First-principles data

Task: estimate the r²SCAN result for NbVTa2 (Fm-3m, no. 225).
Answer: theoretical density 12.42 g/cm3, average nearest-neighbour interatomic distance 2.800 Å, unit-cell edge length a 6.466 Å and average Ta-site bond length (8 nearest neighbors) 2.800 Å

Task: estimate the r²SCAN result for Sr3Cu2AgAs3 (R32, no. 155).
Answer: theoretical density 5.693 g/cm3, average nearest-neighbour interatomic distance 2.709 Å, unit-cell edge length a 7.452 Å, unit-cell parameter c 13.15 Å, mean separation ⟨d⟩ between copper and its 3 closest neighbors 2.425 Å and mean separation ⟨d⟩ between silver and its 3 closest neighbors 2.607 Å

Q: What does r²SCAN give for LaNi2Ge2 (I4/mmm, no. 139)?
A: The theoretical density is 7.696 g/cm3, the average nearest-neighbour interatomic distance is 2.548 Å, the unit-cell edge length a is 4.184 Å, the unit-cell parameter c is 9.897 Å and the average Ni-site bond length (4 nearest neighbors) is 2.376 Å.
In experiments on LaNi2Ge2 (I4/mmm), a = 4.186, c = 9.904 Å (ThCr2Si2-type body-centred tetragonal, 300 K, powder XRD).

Q: What does r²SCAN give for CaPd2GeSi (I4mm, no. 107)?
A: The theoretical density is 6.528 g/cm3, the average nearest-neighbour interatomic distance is 2.588 Å, the unit-cell edge length a is 4.232 Å, the unit-cell parameter c is 10.04 Å and the average Pd-site bond length (4 nearest neighbors) is 2.480 Å.

Task: estimate the r²SCAN result for NiGaAs (F-43m, no. 216).
Answer: theoretical density 7.364 g/cm3, average nearest-neighbour interatomic distance 2.460 Å, unit-cell edge length a 5.682 Å and average Ga-site bond length (4 nearest neighbors) 2.460 Å

Task: estimate the r²SCAN result for MgGa4P4S (R3m).
Answer: theoretical density 3.670 g/cm3, average nearest-neighbour interatomic distance 2.362 Å, unit-cell edge length a 3.871 Å, unit-cell parameter c 48.03 Å and average Mg-site bond length (4 nearest neighbors) 2.458 Å

Q: What does GGA-PBEsol give for NiAg2Si (I-4m2, no. 119)?
A: The theoretical density is 8.920 g/cm3, the average nearest-neighbour interatomic distance is 2.690 Å, the unit-cell edge length a is 3.897 Å, the unit-cell parameter c is 7.415 Å and the average Ag-site bond length (12 nearest neighbors) is 2.712 Å.

Task: estimate the HSE result for CsAuZnTe2 (Cmme).
Answer: theoretical density 6.008 g/cm3, average nearest-neighbour interatomic distance 2.903 Å, unit-cell edge length a 6.788 Å, unit-cell parameter b 14.71 Å, unit-cell parameter c 7.201 Å and average Zn-site bond length (4 nearest neighbors) 2.701 Å

Task: estimate the GGA-PBEsol result for DyCoSi (P4/nmm).
Answer: theoretical density 8.291 g/cm3, average nearest-neighbour interatomic distance 2.498 Å, unit-cell edge length a 3.877 Å, unit-cell parameter c 6.651 Å and average Dy-site bond length (9 nearest neighbors) 2.938 Å

Q: What does r²SCAN give for rubidium hexachlorohafnate (P-3m1, no. 164)?
A: The theoretical density is 3.591 g/cm3, the average nearest-neighbour interatomic distance is 2.701 Å, the unit-cell edge length a is 7.126 Å, the unit-cell parameter c is 5.910 Å and the average Hf-site bond length (6 nearest neighbors) is 2.454 Å.

Q: What does r²SCAN give for GaSn3C3N (Pm, no. 6)?
A: The theoretical density is 6.613 g/cm3, the average nearest-neighbour interatomic distance is 2.099 Å, the unit-cell edge length a is 5.676 Å, the unit-cell parameter b is 3.498 Å, the unit-cell parameter c is 6.019 Å and the conventional-cell β is 90.14 deg.

Q: What does r²SCAN give for BeZn4Se3Te2 (Imm2, no. 44)?
A: The theoretical density is 5.314 g/cm3, the average nearest-neighbour interatomic distance is 2.455 Å, the unit-cell edge length a is 4.063 Å, the unit-cell parameter b is 4.074 Å, the unit-cell parameter c is 28.80 Å and the average Be-site bond length (4 nearest neighbors) is 2.400 Å.